Calculated properties

With MACE-MPA-0 (machine-learned potential), we obtain for Ti₂SiGeN₄O₂ (P1, No. 1) (under biaxial strain of -0.5% in the (001) plane) an average volume per atom of 15.1 Å3/atom.

Calculations on TiCsBr₃ (P6₃/mmc, No. 194) with DFT-PBEsol yield an average volume per atom of 29.9 Å3/atom. In experiments on it, the volume is 32.27 Å³/atom (diffraction).

Calculations on L12 Fe₃Ge with DFT-PBEsol yield an average volume per atom of 11.5 Å3/atom. In the lab, Fe3Ge (P63/mmc) shows a volume of 12.21 Å³/atom (diffraction).

Calculations on lanthanum orthoferrite (LaFeO₃) (R3m, No. 160) with DFT-r2SCAN yield an average volume per atom of 12.0 Å3/atom. Measurements on LaFeO3 (Pnma) find a volume of 12.11 Å³/atom (diffraction).

Calculations on Al₃ScZn₂O₈ (R3̄m, No. 166) with WC yield an average volume per atom of 10.1 Å3/atom.

With PBE+D3(BJ), we obtain for demicheleite-(Cl) (bismuth sulfide chloride) (-3% uniaxial strain parallel to [010]) an average volume per atom of 24.9 Å3/atom. In experiments on unstrained BiSCl (Pnma), the volume is 25.33 Å³/atom (diffraction).

With PET-OMAD-S (machine-learned potential), we obtain for ordered Si₀.₅Ge₀.₅ (Cm, No. 8) an average volume per atom of 21.2 Å3/atom.

Calculations on ordered Pd₂Ge₀.₇₅Si₀.₂₅ (P6̄m2, No. 187) with DFT-PBEsol yield an average volume per atom of 14.5 Å3/atom.

Calculations on PbTlI₂Br (P2₁/m, No. 11) with MACE-MPA-0 (machine-learned potential) yield an average volume per atom of 47.1 Å3/atom.

With DFT-PBEsol, we obtain for molybdenum mononitride (MoN) (P6₃/mmc, No. 194) (under biaxial strain of +0.8% in the (0001) plane) an average volume per atom of 9.9 Å3/atom. Measurements on unstrained MoN (P63mc) find a volume of 10.01 Å³/atom (diffraction).

Calculations on NiFeO₂ (P4/mmm, No. 123) (under biaxial strain of -0.75% in the (001) plane) with DFT-PBEsol yield an average volume per atom of 9.2 Å3/atom.

With DFT-PBEsol, we obtain for LiAgClBr (P3m1, No. 156) an average volume per atom of 24.8 Å3/atom.

Calculations on InScAl2N4 (P3m1) (-1% biaxial strain in the (10-10) plane) with rVV10 yield an average volume per atom of 12.9 Å3/atom.

Calculations on Nb₂TaC₃ (Immm, No. 71) with DFT-PBE yield an average volume per atom of 11.4 Å3/atom.

Calculations on VNbTi₂O₈ (C2/m, No. 12) (pressure: 1.5 GPa) with DFT (LDA) yield an average volume per atom of 10.3 Å3/atom.

With GFN1-xTB (tight binding), we obtain for rock-salt gallium(III) nitride an average volume per atom of 11.0 Å3/atom. Measurements on GaN (P63mc) find a volume of 11.52 Å³/atom (diffraction).

With DFT-r2SCAN, we obtain for In₆PNAs₂Sb₂ (Cm, No. 8) an average volume per atom of 27.4 Å3/atom.

Calculations on TlFeRbF₆ (Imma, No. 74) with PBE+U yield an average volume per atom of 17.9 Å3/atom.

Calculations on titania (TiO₂) (P3₂21, No. 154) with GFN1-xTB (tight binding) yield an average volume per atom of 17.0 Å3/atom. In the lab, TiO2 (P42/mnm) shows a volume of 10.38 Å³/atom (diffraction).

Calculations on BiSb₅Te₆ (P3m1, No. 156) (+1% uniaxial strain parallel to [112̄0]) with PBE+D3(BJ) yield an average volume per atom of 31.6 Å3/atom.

Calculations on thortveitite-type zinc diphosphate with SevenNet-l3i5 (machine-learned potential) yield an average volume per atom of 11.2 Å3/atom. In the lab, Zn2P2O7 (C2/c) shows a volume of 11.02 Å³/atom (350 K, diffraction).

With DFT-r2SCAN, we obtain for ZnCd₂MgS₄ (R3m, No. 160) an average volume per atom of 23.2 Å3/atom.

Calculations on AlBiLa₂O₆ (P4/mmm, No. 123) with PET-OMat-S (machine-learned potential) yield an average volume per atom of 14.5 Å3/atom.

Calculations on Sn₂HfSiO₈ (Cmmm, No. 65) (under biaxial strain of -1.5% in the (001) plane) with DFT-PBE yield an average volume per atom of 11.3 Å3/atom.